Calculated properties

Compound; Space group; experiment; Theory; E_f [eV per atom]
HP2O3; P1, triclinic; -; r2SCAN; -1.5
Ba2AuI3; P21/m; -; r²SCAN+rVV10; -1.7
Cu3NiTe8; R-3; -; r2SCAN; 0.0
GdMnSc30Te16S32; Pmm2, orthorhombic; -; r²SCAN+rVV10; -1.9
gamma-titanium aluminide; P4/mmm, tetragonal; formation enthalpy -72.7 kJ/mol; r2SCAN; -0.4
BaSrO2; R-3m; -; r²SCAN+rVV10; -2.9
Ag2HgSiS4; Pc, monoclinic; -; r2SCAN; -0.4
Re2B3; P63/mmc; -; r2SCAN; -0.4
Ir19Al18Si24; I4/mmm, tetragonal; -; r2SCAN; -0.7
In5Os(BO3)6; P-1, triclinic; -; r2SCAN; -2.1
AgBiO2; R-3m, rhombohedral; -; r2SCAN; -0.8
Co2Ge (dicobalt germanide); Cmcm, orthorhombic; -; r2SCAN; 0.1
Al3Si33BC36; Cm, monoclinic; -; r2SCAN; -0.2
LiAl7O2N6; P2/m, monoclinic; -; PBEsol; -1.8
SrSnO2; Pmmn; -; r²SCAN+rVV10; -2.2
RbPt2IrSe6; C2/m, monoclinic; -; r²SCAN+rVV10; -0.5
Li2Sr2Mg2SiTe3; Pm, monoclinic; -; r2SCAN; -1.1
Li7CuSi4O12; P1; -; r2SCAN; -2.6
Ca3O(CO4); Cmcm, orthorhombic; -; r2SCAN; -2.6
Ba3Nb6Si4O26; P31m; -; r2SCAN; -3.1
Pd2CuAs6; Pca21, orthorhombic; -; r2SCAN; -0.2
SnGe3W4O16; R3, rhombohedral; -; r2SCAN; -1.9
Fe2GaB2; Cmcm, orthorhombic; -; r2SCAN; -0.2
CaIrIn4; Pmma, orthorhombic; -; r2SCAN; -0.5